First-principles data

hcp magnesium in P6$_3$/mmc, uniaxial strain ∥ [11$\bar{2}$0]: -3.6%
functional: CHGNet 0.3.0 (machine-learned potential)
average volume per atom: 22.6 A^3/atom
experiment: unstrained Mg (P63/mmc): volume 23.79 Å³/atom (diffraction)

CsCl$_2$ in I4/mmm, uniaxial strain ∥ [100]: -0.5%
functional: optB88-vdW
average volume per atom: 37.3 A^3/atom

Sr4CaTe5 in I4/mmm
functional: r2SCAN meta-GGA
average volume per atom: 36.7 A^3/atom

Ru$_2$Pt in Immm
functional: HSE06 hybrid DFT
average volume per atom: 13.9 A^3/atom

KNa$_2$TlBrCl$_3$ in Pm, (001) biaxial strain, ε = +1.5%
functional: CAM-B3LYP
average volume per atom: 29.2 A^3/atom

Be$_2$ZnCdSe$_4$ in I$\bar{4}$
functional: DFT (PBEsol)
average volume per atom: 20.5 A^3/atom

VNb2Mo5 in I4/mmm
functional: r2SCAN+SOC
average volume per atom: 15.8 A^3/atom

HfWC in P31m
functional: r2SCAN meta-GGA
average volume per atom: 13.9 A^3/atom

TaCrC in P3m1
functional: DFT (PBEsol)
average volume per atom: 11.6 A^3/atom

YAgTeSe in Cmm2
functional: DFT (PBEsol)
average volume per atom: 25.7 A^3/atom

BaCuBSe$_3$ in C2/m, at 6 gigapascals
functional: DFT (PBEsol)
average volume per atom: 20.5 A^3/atom

LiAg2SbS4 in I-4, -0.5% uniaxial strain along [110]
functional: HSE06 hybrid DFT
average volume per atom: 23.5 A^3/atom

VWCN in P3m1, +1.6% uniaxial strain along [11-20]
functional: DFT (PBEsol)
average volume per atom: 9.5 A^3/atom

hexagonal FeGe in P6/mmm, -2.4% uniaxial strain along [1-100]
functional: DFT (PBEsol)
average volume per atom: 13.7 A^3/atom
experiment: unstrained FeGe (P213): volume 12.89 Å³/atom (diffraction)

TiRhAl in P6$_3$/mmc
functional: MACE-MPA-0 (machine-learned potential)
average volume per atom: 14.9 A^3/atom

ordered Si$_{0.5}$Ge$_{0.5}$ in P$\bar{6}$m2
functional: GFN1-xTB (tight binding)
average volume per atom: 23.2 A^3/atom